DFT results

compound, symmetry, method, formation enthalpy [eV atom⁻¹], experiment
orthorhombic SrCaZr2O6, Pmm2, GGA-PBE, -3.25, -
monoclinic HfTaNb2N4, C2/m, PET-OMat-S (machine-learned potential), -1.19, -
L10 AuCu, -, GGA-PBEsol, -0.06, "formation enthalpy -18 kJ/mol, or -0.0932 eV per atom (at 320 K, by liquid tin solution calorimetry)"
Zr3Si3N8, R3, PET-OMAD-S (machine-learned potential), -1.24, -